Calculated properties

formula  space group  case  theory  remark  result  measured
YPt4In  F-43m  -  PET-OMat-S (machine-learned potential)  -  K0 158 GPa  -
Ba3Lu4O9  R-3  -  PBEsol  -  single-crystal elastic constant C13 63.60 GPa; single-crystal elastic constant C33 232.1 GPa; single-crystal elastic constant C44 44.72 GPa; Voigt-Reuss-Hill Poisson ratio ν_VRH 0.295; aggregate compressional wave velocity VP 4.882 km s⁻¹; transverse wave speed cT in a polycrystalline solid 2.633 km s⁻¹  -
ScZnPO  R-3m  -  LDA  -  electron effective mass 0.98 m₀  -
Cu2ScAlSe4  I-42m  -  PET-OMat-S (machine-learned potential)  -  single-crystal elastic constant C44 22.03 GPa; Voigt-Reuss-Hill Poisson ratio ν_VRH 0.373  -
Sc2Rh4CuPtB2  I4/mmm  -  LDA  -  electronic DOS in a window of about ±0.4 eV centered on the Fermi energy 0.373 states/eV per atom  -
In2Ga2P3As  P-4m2  -  HSE06  -  formation energy from the elements -0.4 eV per atom  -
Mo3Cu  P2/m  on the lattice of Mo3Ag  r2SCAN  -  electronic DOS in a window of about ±0.2 eV centered on the Fermi energy 0.752 states/eV per atom; mean magnitude of the group velocity on the Fermi surface 3.745 10⁵ m/s  -
Ni4SeO3  I-42m  -  r2SCAN+rVV10  -  electronic DOS in a window of about ±0.4 eV centered on the Fermi energy 0.442 states/eV per atom; excess enthalpy over a mechanical mixture of P42/mmc NiO and P42/mmc NiSe 216.6 meV per atom  -
Ti2VB6  P6/mmm  -  PBEsol+DMFT  -  maximum PM-phase persistent d-shell moment 0.135 μ_B; largest equal-time local magnetic moment of any d shell 1.778 μ_B; quasiparticle mass enhancement 1.150  -
ScGa2AlN4  Pmm2  -  r2SCAN  -  electron effective mass 0.29 m₀  -
TaZrV2N4  Pmm2  -  r2SCAN  -  ρ_calc 8.816 g/cm3; average nearest-neighbor distance 2.136 Å; unit-cell edge length a 2.904 Å; b 5.557 Å; unit-cell edge length c 5.020 Å; Zr-site bond length averaged over the 6 nearest neighbours 2.226 Å  -
Mg2NbCu3  P4/mmm  -  HSE06  -  single-crystal elastic constant C33 119.2 GPa; single-crystal elastic constant C44 76.16 GPa; Voigt-Reuss-Hill Poisson ratio ν_VRH 0.281; aggregate compressional wave velocity VP 5.018 km s⁻¹; transverse wave speed cT in a polycrystalline solid 2.769 km s⁻¹; Debye temperature from elastic constants 369.7 K  -
MgTaCu2  Pmmm  -  r2SCAN  -  electronic DOS in a window of about ±0.2 eV centered on the Fermi energy 0.572 states/eV per atom; mean magnitude of the group velocity on the Fermi surface 5.837 10⁵ m/s; Hill shear modulus 51.35 GPa; Young's modulus E in the Hill approximation 134.5 GPa; Voigt-Reuss-Hill Poisson ratio ν_VRH 0.310; aggregate compressional wave velocity VP 4.484 km s⁻¹  -
Hg3STe2  Imm2  -  rev-vdW-DF2  -  Hill shear modulus 11.66 GPa; Young's modulus E in the Hill approximation 31.90 GPa; Voigt-Reuss-Hill Poisson ratio ν_VRH 0.368; aggregate compressional wave velocity VP 2.750 km s⁻¹; transverse wave speed cT in a polycrystalline solid 1.256 km s⁻¹; Debye temperature from elastic constants 131.0 K  -
AsSeCl  P3m1  +3% biaxial strain in the (0001) plane  rVV10  -  calculated VBM–CBM gap 0.8 eV  -
SrLaIr2P2  P-3m1  -  PET-MAD-S 1.6 (machine-learned potential)  -  Hill shear modulus 31.05 GPa; Young's modulus E in the Hill approximation 84.34 GPa; single-crystal elastic constant C11 167.5 GPa; single-crystal elastic constant C12 107.6 GPa; single-crystal elastic constant C13 60.74 GPa; single-crystal elastic constant C33 125.4 GPa  -
CsTlGeCl5Br  Imm2  -  LDA  doubtful  mh* (harmonic average over directions) 1.306 m₀  -
Sn5S2Se2Te  R3m  +2.4% biaxial strain in the (10-10) plane, other dimensions held  r2SCAN+rVV10  doubtful: the cells may differ in a second way, such as a distortion that only some of them made, so their differences needn't come from the stated change  calculated lowest direct bandgap 0.386 eV  -
ZnHgTi2O6  R3  -  PBEsol  -  atomic volume 11 Å³ per atom  -
Pb2SeS3  Fmm2  -  HSE06  doubtful: it includes the strain energy of another functional's geometry  excess enthalpy over a mechanical mixture of I4/mcm PbSe2 and I4/mcm PbS2 13.61 meV per atom  -
Ca4N2HI  R-3m  -  PBEsol  -  K0 55 GPa  -
Au7Ge  Fm-3m  -  MACE-MPA-0 (machine-learned potential)  -  Hill shear modulus 8.41 GPa; Young's modulus E in the Hill approximation 24.64 GPa; single-crystal elastic constant C11 125.3 GPa; single-crystal elastic constant C12 114.5 GPa; single-crystal elastic constant C44 11.36 GPa; Voigt-Reuss-Hill Poisson ratio ν_VRH 0.465  -
ZrNb2Pd3Zn6  Imm2  -  r2SCAN  -  calculated VBM–CBM gap 0.0 eV  -
CoAg7  Fmmm  -  HSE12s  -  calculated VBM–CBM gap 0.0 eV  -
HgPb2Sn2Te5  Imm2  -  r2SCAN  -  unit-cell edge length a 4.506 Å; b 6.373 Å; unit-cell edge length c 22.61 Å; ρ_calc 7.626 g/cm3; average nearest-neighbor distance 3.154 Å  -
NaLaIn2Br6  R3  -  PET-OMAD-S (machine-learned potential)  -  single-crystal elastic constant C44 7.94 GPa; Voigt-Reuss-Hill Poisson ratio ν_VRH 0.356; aggregate compressional wave velocity VP 2.552 km s⁻¹; transverse wave speed cT in a polycrystalline solid 1.208 km s⁻¹; Debye temperature from elastic constants 123.2 K  -
Pd8B3C  P422  on the lattice of Co8B3C  PBEsol  -  average nearest-neighbor distance 2.090 Å; Pd-site bond length averaged over the 4 nearest neighbours 2.091 Å  -
TiTa2Nb3  P4/mmm  +1.5% uniaxial strain along [110]  PBEsol  -  calculated VBM–CBM gap 0.0 eV  -
Cd4SSeTe2  P-42m  +2.25% shear strain between [001] and [100]  HSE06  without LO-TO splitting  ω_max(Γ) 238 cm^-1  -
ZrAgAl2  P4/mmm  on the lattice of ZrCuAl2  SCAN+rVV10  -  electronic DOS in a window of about ±0.2 eV centered on the Fermi energy 0.375 states/eV per atom; mean magnitude of the group velocity on the Fermi surface 6.102 10⁵ m/s  -
Nb2ReZn  P4/mmm  -  HSEsol  -  K0 211 GPa  -
rock-salt GaN  Fm-3m  -  PBEsol  -  atomic volume 9 Å³ per atom  GaN (P63mc): volume 11.52 Å³/atom (diffraction)